Computed values

Q: What does RPBE + dilute-defect thermodynamics give for Ca vacancy in Al4Ca (space group I4/mmm) (remark: not checked against measurements)?
A: The effective formation energy at low temperature (stoichiometric crystal) is 0.55 eV.

Task: estimate the DFT (PBEsol) result for t-HfO2:Lu (P42/nmc) with 12.5% Lu on the cation sublattice and 3.12% charge-compensating V_O on the O sublattice (fully relaxed, single Hf28Lu4O62 SQS) (remark: the same calculation in r2SCAN+rVV10 missed its lab check; the tetragonal cell is distorted, and is tetragonal only on average).
Answer: mean static permittivity (at fixed strain) 39.3, lowest principal static permittivity (at fixed strain) 23.4, middle principal static permittivity (at fixed strain) 37.1 and highest principal static permittivity (at fixed strain) 57.3

Task: estimate the r2SCAN+rVV10//rev-vdW-DF2 result for PF2O(ads) on Ir(111) (remark: the same calculation in rev-vdW-DF2 missed its lab check).
Answer: formation energy (against H2O(g), PH3(g), HF(g) and H2(g)) -3.51 eV

Task: estimate the r2SCAN on r2SCAN+rVV10 geometries result for a Hf atom (in Cl3Hf; bonded to 3 Cl, and to 4 W of the surface) of the adsorbed product of the step HfCl4 → HfCl3* + Cl* on clean W(110) (adsorbed at an areal density of 0.88/nm²) (remark: the product may have lower forms).
Answer: Bader charge of Hf (ground state) 1.81 e, Bader charge of Hf (with the core hole, counting its charge) 1.35 e and adsorbate's gain of Bader electrons with the core hole (which overstates the charge transfer) 1.29

Q: What does r2SCAN meta-GGA give for Ir3ScB4 (space group P6_3/m, hexagonal)?
A: The lattice constant a is 7.581 Å and the lattice constant c is 3.457 Å.
In experiments on it, a = 7.576, c = 3.442 Å (diffraction).

Q: What does RPBE ΔSCF on r2SCAN+rVV10 geometries give for a surface Ru atom (bonded to 9 Ru, and to 2 O of the adsorbate; 1.3 Å below the adsorbate-free surface's top heavy atom) beside intact adsorbed RuO4 on Ru(0001)-p(2×2)-O (θ = 1/4, hcp sites) (adsorbed at an areal density of 0.99/nm²) (remark: its lab check passed, but had no case like this; partly dissociated, with a bond stretched by over 18%; at best metastable, as a reacted form is lower)?
A: The core-level Ru 3d5/2 binding energy (from the Fermi level, calibrated to one measured line) is 279.87 eV and the core-level Ru 3d5/2 binding-energy shift (relative to the substrate's own line) is -0.13 eV.

Q: What does r2SCAN+rVV10 give for the band of the Ge-Si stretch of SiH bonded to two Cl and Ge (mixed with the skeletal bend at SiH bonded to two Cl and Ge; one mode per cell) at the reacting site after the step SiH2Cl2(g) → SiHCl2* + H* (at the two atoms of one dimer (bare Ge and bare Ge)) on adsorbate-free Si(001)-(2x1) (supercell cross-section 2.4 nm²) (remark: the product may have lower forms)?
A: The harmonic wavenumber is 354 cm-1 and the harmonic wavenumber with D in place of H is 341 cm-1.

Q: What does scalar-relativistic MP2 give for the P–Cr pair (neutral atoms, isolated) (pair energy minus the sum of the isolated-atom energies, lowest state found) (remark: not checked against measurements)?
A: The interaction energy (0.2 Å apart) is 6983.8 eV, the interaction energy (0.25 Å apart) is 4474.0 eV, the interaction energy (0.3 Å apart) is 2964.8 eV, the interaction energy (0.35 Å apart) is 2008.8 eV, the interaction energy (0.4 Å apart) is 1409.9 eV and the interaction energy (0.45 Å apart) is 1023.1 eV.

Q: What does PBEsol on r2SCAN+rVV10 geometries give for an unsupported (001) nanosheet comprising 6 cationic layers of orthorhombic Pca21-Hf0.5Zr0.5O2 (polar axis c, Hf and Zr in alternate planes, with 2 × (O replaced by NH) on each face per 26 Å² cell, faces named by its polarization as cut) (remark: not checked against measurements)?
A: The energy of the crystal that it was cut from relative to the bulk monoclinic (P21/c) phase is 55.8 meV per cation.

Q: What does optB88-vdW//rev-vdW-DF2 give for the reaction cyclo[C(CH3)CH2CH2CH2CH2]* → cyclo[C(CH3)CH2CH2CH2CH]* + H* on Si-terminated ZrSi2(021) (axes c < a < b) (remark: the same calculation in rev-vdW-DF2 missed its lab check)?
A: The activation barrier from the adsorbed reactant is 1.34 eV.

Task: estimate the HSE06 on r2SCAN geometries result for a Zn atom (bonded to 4 O; 4.00 Å from the defect) at an O vacancy (charge 0; the missing O was bonded to 1 Ga and 3 Zn; nearest metals Zn at 1.3 Å, Zn at 1.6 Å, Zn at 1.8 Å, Ga at 2.3 Å and Zn at 3.3 Å) in Ga-Zn-O in the amorphous phase (Ga:Zn at. ratio 1:5) (remark: such values missed their lab check; a learned potential made the glass).
Answer: quadrupole coupling C_Q of ⁶⁷Zn -27.4 MHz

Task: estimate the BEEF-vdW on rev-vdW-DF2 geometries result for an ordered monolayer of the aminosilane C6H17NSi (O-H* + R-SiMe2(NMe2) → O-SiMe2R* + HNMe2, R = ethyl) on (101) surface of α-cristobalite SiO2 with a single-silanol density of 4.9 nm⁻² (areal density 2.45 nm⁻², 2-molecule supercell) (remark: not checked against measurements).
Answer: reaction energy per molecule (from the uncoated surface and the gas, negative if favourable) -1.07 eV